Calculated properties

Task: estimate the r2SCAN result for B2 Co1 Ni1 [Amm2, #38] (under an applied pressure of 4 GPa).
Answer: density of states N(E) averaged over approximately E_F ± 0.2 eV 0.476 states/eV per atom, ⟨v_F⟩ 3.554 10⁵ m/s, direction-averaged Drude plasma frequency 5.051 eV and ⟨ρλ⟩ (orientational average) 7.958 10⁻¹⁶ Ω m²

Q: What does TASK give for tetragonal BaMoO4?
A: The theoretical energy gap is 4.92 eV.
When it is measured, the optical gap is 4.5 eV (scheelite, powder, ball-milled 5 h at 500 rpm, crystallite size 24 nm, UV-Vis absorption).

Q: What does rVV10 give for Ac1 Br1 Mg1 Si1 [R-3m, #166]?
A: The cell volume per atom is 30.7 Å^3/atom.

Task: estimate the HSE06 result for Cu1 In3 Sb2 Te2 [P-4m2, #115] (uniaxially strained by -2% along [100]).
Answer: theoretical E_g (direct) 0.494 eV

Q: What does SevenNet-l3i5 (machine-learned potential) give for LaPtGe2Si [I4mm]?
A: The C44 is 23.93 GPa, the Poisson's ratio (Voigt–Reuss–Hill average) is 0.393, the longitudinal sound speed in the polycrystalline material is 3.921 km/s, the polycrystalline transverse sound velocity is 1.649 km/s and the Debye characteristic temperature from elastic data is 204.8 K.

Q: What does MACE-MPA-0 (machine-learned potential) give for CaCo2SiSn [I4mm] (remark: without LO-TO splitting)?
A: The highest optical phonon frequency at Γ is 329 cm^-1.

Task: estimate the r2SCAN result for Hf2 Ru1 [P4/mmm, #123].
Answer: density of states N(E) averaged over approximately E_F ± 0.2 eV 0.655 states/eV per atom

Q: What does optB86b-vdW give for Al1 Cu1 [P6/mmm, #191]?
A: The cell volume per atom is 15.1 Å^3/atom.
In the lab, Al1 Cu1 (C2/m) shows a volume of 14.03 Å³/atom (diffraction).

Task: estimate the r2SCAN result for Ba3SnO [Pm-3m] (on the lattice of Sr3SnO).
Answer: density of states N(E) averaged over approximately E_F ± 0.2 eV 0.102 states/eV per atom

Task: estimate the SevenNet-l3i5 (machine-learned potential) result for P4 Ta2 V1 W1 [P-6m2, #187].
Answer: E_form -0.81 eV atom⁻¹

Q: What does r2SCAN give for Cu1 Mg1 Zr4 [P4/mmm, #123]?
A: The cell volume per atom is 21.3 Å^3/atom.

Task: estimate the HSE06 result for Al1 N3 Sc2 [C2/m, #12] (remark: without LO-TO splitting).
Answer: highest optical phonon frequency at Γ 779 cm^-1

Q: What does LDA give for Cs1 I4 In2 Rb1 [C2, #5] (remark: doubtful)?
A: The excess enthalpy over a mechanical mixture of C2/c CsInI2 and C2/c RbInI2 is 5.923 meV atom⁻¹.

Q: What does LDA+SOC give for Pb2 Pt1 [Fm-3m, #225]?
A: The E_form is -0.11 eV atom⁻¹.

Q: What does HSE06 give for Al1 Mg1 Rh1 Ti1 [F-43m, #216]?
A: The theoretical E_g (direct) is 1.858 eV.

Task: estimate the MACE-MPA-0+D3(BJ) (machine-learned potential) result for Br1 I1 La2 S2 [Pmm2, #25] (remark: doubtful: it relaxed to a cell whose proportions differ from the given one's by over 8%; without LO-TO splitting).
Answer: highest optical phonon frequency at Γ 261 cm^-1

Q: What does LDA give for Co1 In1 [Pm-3m, #221]?
A: The total magnetic moment per atom is 0.09 μB per atom.

Task: estimate the RPA@r2SCAN result for Al1 In2 N4 Sc1 [Cmmm, #65].
Answer: E_form -0.68 eV atom⁻¹

Task: estimate the HSE06 result for Se1 Sn1 [P63mc, #186].
Answer: theoretical energy gap 0.29 eV
When Se1 Sn1 (phase not stated) is measured, the band gap is 0.9 eV (indirect, bulk).

Task: estimate the PET-OMAD-S (machine-learned potential) result for Al1 As2 In3 Sb2 [Pmm2, #25] (uniaxially strained by +3% along [010]) (remark: without LO-TO splitting).
Answer: highest optical phonon frequency at Γ 311 cm^-1

Q: What does SOGGA give for In2 N2 P3 Sc3 [C2/m, #12] (remark: doubtful: it includes the strain energy of another functional's geometry)?
A: The excess enthalpy over a mechanical mixture of C2/m In2Sc3N5 and C2/m In2Sc3P5 is 156.1 meV atom⁻¹.

Task: estimate the r2SCANh result for Hg1 K2 S1 Se3 Sn1 [Cm, #8].
Answer: theoretical E_g (direct) 1.669 eV

Task: estimate the r2SCAN+D3(BJ) result for Ga5 N4 [R-3m, #166].
Answer: ρ 7.288 g/cc, mean distance to the closest neighbouring atom 2.112 angstrom, a-axis lattice constant 2.988 angstrom, c 35.77 angstrom and mean radius of the first coordination shell around the gallium site 2.113 angstrom

Task: estimate the PBEsol+D3(BJ) result for La1 Na1 Te2 [R-3m, #166].
Answer: cell volume per atom 31.4 Å^3/atom

Q: What does BEEF-vdW give for Au2 Ga1 Sc1 [Fm-3m, #225]?
A: The density of states N(E) averaged over approximately E_F ± 0.2 eV is 0.459 states/eV per atom, the ⟨v_F⟩ is 7.248 10⁵ m/s, the Hill shear modulus is 14.38 GPa, the Young's modulus E in the Hill approximation is 40.99 GPa, the C11 is 97.18 GPa and the C12 is 89.54 GPa.

Task: estimate the r2SCAN result for Cu1 Si1 Sr2 [R3m, #160] (remark: doubtful).
Answer: ⟨v_F⟩ 3.307 10⁵ m/s

Q: What does r2SCAN give for Cd1 P1 Sb1 [C2, #5] (uniaxially strained by +1.5% along [100]) (remark: without LO-TO splitting)?
A: The highest optical phonon frequency at Γ is 418 cm^-1.

Task: estimate the r2SCAN result for Ag1 Ru2 Y3 [P4/mmm, #123].
Answer: density of states N(E) averaged over approximately E_F ± 0.4 eV 0.483 states/eV per atom and maximum phonon frequency at Γ (simulation cell) 212.1 cm^-1

Task: estimate the r2SCAN result for TiAuGa2 [P4/mmm].
Answer: a-axis lattice constant 4.066 angstrom, c 3.843 angstrom, ρ 10.04 g/cc, mean distance to the closest neighbouring atom 2.797 angstrom and avg. distance from Ga to its 12 NNs 2.823 angstrom

Task: estimate the GAM result for Cs1 Ga1 H4 [F-43m, #216] (remark: without LO-TO splitting).
Answer: highest optical phonon frequency at Γ 1743 cm^-1

Q: What does WC give for BaLuO6Cl [P312]?
A: The hole conductivity effective mass (directional harmonic mean) is 3.457 m0.

Q: What does PBEsol give for Li3ClI2 [Imm2] (-1.5% biaxial strain in the (001) plane) (remark: without LO-TO splitting)?
A: The highest optical phonon frequency at Γ is 367 cm^-1.